Computed values

| compound | space group | system | functional | remark | result | expt. |
|---|---|---|---|---|---|---|
| Lu2 Se3 (010) surface | Immm, no. 71 | 5.5 Å thick film | DFT (PBEsol) | - | E_vac − E_CBM 3.96 eV | - |
| Hf5 N6 Zr1 | P2/m, no. 10 | neutral missing nitrogen atom (v_N) (site 4 of 4), 24-atom supercell, referenced to the pure elements | PET-MAD-S 1.6 (machine-learned potential) | - | defect formation energy 3.22 eV | - |
| C2 Ta1 Ti1 | R-3m, no. 166 | neutral missing titanium atom (v_Ti), calculated in a cell of 28 atoms | DFT (r2SCAN) | - | N(E) within ~0.4 eV of EF 0.210 states/eV per atom | - |
| Fe1 Mn1 V2 | P4/mmm, no. 123 | - | DFT (PBEsol) | - | N(E) within ~0.4 eV of EF 0.922 states/eV per atom; spin polarization P close to the Fermi level 29.30 %; largest local magnetic moment (spin contribution) 0.846 Bohr magnetons | - |
| WMo3S4Te4 | P3m1 | Br substituting for Te (site 1 of 4), 1 in 12 | rev-vdW-DF2 | doubtful | unit cell dimension c 26.45 Å | - |
| Ca2 Cl2 Cu1 O2 (100) surface | I4/mmm, no. 139 | 5.7 Å thick film | AM05 | - | electron work function 4.40 eV | - |
| Mo2SSeTe2 | P3m1 | neutral S-on-Se antisite, 24-atom cell, from the pure elements | DFT-LDA | doubtful: it includes the strain energy of another functional's geometry | defect formation energy -0.54 eV | - |
| Ga3As2P | I-4m2 | (100) surface, 10.0 Å film | DFT (PBE) | - | surface energy σ 0.63 J m-2 | - |
| Ga1 Sb1 | - | - | DFT (PBE) | - | unit-cell parameter a 6.216 Å; mass density 5.295 g cm⁻³; mean nearest-neighbor separation 2.692 Å; average distance from Sb to its 4 nearest neighbors 2.692 Å | a = 6.1 Å (300 K), density 5.62 g/cm³ (298 K) |
| Ge2Bi2S5 | Cm | - | DFT (r2SCAN) | - | cell volume per atom 25.4 Å³ per atom | - |
| LiBaBi | P-62m | (10-10) surface, 21.8 Å film | DFT (PBEsol) | doubtful: it includes the strain energy of another functional's geometry | surface energy σ 0.59 J m-2 | - |
| B1 Li2 Pt3 | P4_332, no. 212 | - | DFT (PBEsol) | - | cell volume per atom 12.8 Å³ per atom | volume 12.84 Å³/atom (diffraction) |
| Ti2SeS | Pmm2 | Br substituting for S, under +1.2% of biaxial strain in the (010) plane ({11-20} on the underlying hexagonal axes), 1 in 8 | DFT (PBE) | - | N(E) within ~0.4 eV of EF 0.351 states/eV per atom | - |
| Se1 Zn1 | - | - | hybrid DFT (HSE06) | - | calculated band gap 2.50 eV | band gap 2.69 eV (bulk, UV-Vis absorption) |
| Cd2SSe | P3m1 | (11-20) surface, 8.4 Å film | HSE06@PBE | - | calculated band gap 2.52 eV | - |
| GeSi5 | Imm2 | (010) surface, 5.8 Å film, hydrogen-capped | DFT (r2SCAN) | - | E_vac − E_CBM 3.16 eV | - |
| Al7 N8 Y1 | Cmmm, no. 65 | - | hybrid DFT (HSE06) | - | calculated largest gap near EF 4.505 eV; calculated energy gap between occupied and unoccupied states 4.505 eV | - |
| Co3 Ge1 Si2 Ti3 | P-62m, no. 189 | - | DFT (PBE) | - | N(E) within ~0.4 eV of EF 0.684 states/eV per atom | - |
| B1 O4 Sb1 | I4_1/amd, no. 141 | molybdenum at the antimony position (Mo_Sb), 25% Mo-doped | B3LYP | - | calculated energy gap between occupied and unoccupied states 1.935 eV; net μ_spin per cell 0.987 Bohr magnetons; largest local magnetic moment (spin contribution) 0.833 Bohr magnetons | - |
| cubic CsPbCl3 | Pm-3m | - | DFT (PBEsol) | - | cell volume per atom 35.4 Å³ per atom | volume 35.22 Å³/atom (diffraction) |
| Hf1 Pd12 Th3 | P-3m1, no. 164 | - | DFT (PBEsol) | - | N(E) within ~0.4 eV of EF 0.228 states/eV per atom | - |
| Nb1 O4 V1 (010) surface | P2_1/c, no. 14 | 4.7 Å thick film | DFT (PBE) | - | E_vac − E_CBM 4.95 eV | - |
| Mn1 Si2 V1 (100) surface | P2_1, no. 4 | 4.6 Å thick film | DFT-LDA | - | E_vac − E_VBM 4.79 eV | - |
| S2 Se2 Ta1 W1 | P3m1, no. 156 | neutral missing tantalum atom (v_Ta), calculated in a cell of 24 atoms | r²SCAN+D3(BJ) | - | N(E) within ~0.4 eV of EF 0.240 states/eV per atom | - |